formula; system; method; volume per atom [A^3/atom]; experiment
fcc Pt; -2.4% [110] uniaxial strain; PW91; 16; unstrained Pt (Fm-3m): volume = 15.08 Å³/atom (diffraction)